We ran PBEsol on a P_O center (site 1 of 3) in bismuth orthoborate [P2₁/c, #14] (substituted fraction x = 1/24) and found that its substitution energy is 5.9 eV.

When S substituting for Se (site 1 of 2) in Y4AsSe3 [Cmmm] (1 in 12) is calculated with PET-MAD-S 1.6 (machine-learned potential), the substitution energy is -0.3 eV.

We ran PBEsol on a Se_As center in In₂Ga₂AsSb₃ [P3m1, #156] (substituted fraction x = 1/4) (remark: doubtful) and found that its net spin moment of the cell is 0.443 μB and its largest spin moment on one atom is 0.039 μB.

When a neutral V_Sn center in Ba₃SnN [P6₃/mmc, #194] (periodic cell with 30 atoms) is calculated with HSE06, the density of states within about 0.4 eV of the Fermi level is 0.577 states/eV per atom.

We ran SOGGA on the (101) surface of AgSn4 [P4/nbm] (4.4 Å film) and found that its work function is 4.2 eV.

When Zr₃S₂Se₃Te [Cm, #8] is calculated with r2SCAN+D3(BJ) (remark: doubtful: the gap is so narrow that the bands may be crossed or inverted), the calculated band gap is 0.1 eV.

We ran MACE-MPA-0 (machine-learned potential) on La2BiTe [R-3m] and found that its elastic constant C44 is 40.45 GPa, its Poisson's ratio (Hill average) is 0.289, its longitudinal speed of sound in a polycrystal is 3.364 km/s, its transverse speed of sound in a polycrystal is 1.832 km/s and its elastic Debye temperature is 184.9 K.

When a neutral V_Au center in SrAuSi [P6₃/mmc, #194] (periodic cell with 24 atoms) is calculated with r2SCAN, the mean outward shift of the defect site's first shell of neighbours is 0.181 Å and the largest shift of a host atom is 0.181 Å.

We ran r2SCAN on a neutral Y-on-Sc antisite in YSc2GaN [P4/mmm] (30-atom cell) and found that its mean outward shift of the defect site's first shell of neighbours is 0.090 Å and its largest shift of a host atom is 0.107 Å.

When K2TiWN4 [I-4] is calculated with PBEsol, the calculated widest gap near the Fermi level is 1.977 eV and the calculated gap between filled and empty levels is 1.977 eV.

When the (10-10) face of lithium hexafluorozirconate [P-31m, #162] (slab thickness = 12.9 Å) is calculated with HISS, the electron affinity is 1.2 eV.

When the (001) surface of TaPt [Pmma] (14.9 Å film) is calculated with MVS, the density of states within about 0.2 eV of the Fermi level is 0.769 states/eV per atom.

We ran r2SCAN on Ag₆Cu [Immm, #71] and found that its lattice constant a is 2.894 Å, its lattice constant b is 3.953 Å, its lattice constant c is 20.20 Å, its density is 10.22 g/cm³, its mean distance to the nearest neighbour is 2.792 Å and its mean distance from Ag to its 12 nearest neighbours is 2.866 Å.

We ran r2SCAN on a neutral V_Ti center (site 2 of 2) in Ti₄AuGaC₂ [P-6m2, #187] (periodic cell with 32 atoms) and found that its mean outward shift of the defect site's first shell of neighbours is 0.087 Å and its largest shift of a host atom is 0.095 Å.

When a K_Ra center in RaSrHfSnO₆ [F-43m, #216] (substituted fraction x = 1/4) is calculated with r2SCAN, the calculated widest gap near the Fermi level is 4.715 eV and the calculated gap between filled and empty levels is 0.000 eV.

We ran PBEsol on the (11-20) face of YbZn₂As₂ [P-3m1, #164] (slab thickness = 6.2 Å) and found that its surface energy is 0.9 J/m².

When the (010) surface of Cd2OS [Cm] (3.9 Å film) is calculated with PBEsol, the ionization potential is 6.1 eV.

When the (110) face of L21 ScAu₂Al (slab thickness = 11.5 Å) is calculated with vdW-DF-cx, the calculated band gap is 0.0 eV. In experiments on bulk ScAu2Al (Fm-3m), the band gap is 0 eV (a metal, no gap).

We ran LDA on CrSb3Se4S4 [C2/m] and found that its density of states within about 0.4 eV of the Fermi level is 0.317 states/eV per atom, its spin polarisation near the Fermi level is -3.75 % and its largest spin moment on one atom is 2.103 μB.

We ran r2SCAN+rVV10 on the (001) face of PdNi₂P [Cmcm, #63] (slab thickness = 6.5 Å) and found that its work function is 4.1 eV.

When the (100) face of Ag₃PSe₄ [Pmn2₁, #31] (slab thickness = 15.7 Å) is calculated with rVV10 (remark: doubtful: it includes the strain energy of another functional's geometry), the surface energy is 0.4 J/m².

We ran HSE06+D3 on HfZrS₂Se₂ [P2₁/m, #11] and found that its calculated widest gap near the Fermi level is 1.361 eV and its calculated gap between filled and empty levels is 1.361 eV.

When the (111) face of Rb₂PdF₆ [Fm-3m, #225] (slab thickness = 19.8 Å) is calculated with PBEsol, the calculated band gap is 2.3 eV.

We ran rSCAN on a neutral Sr_Pb center in SrPb₂O₂Cl₂ [C2/m, #12] (28-atom supercell, elemental reference states) (remark: doubtful: it includes the strain energy of another functional's geometry) and found that its defect formation energy is -3.6 eV.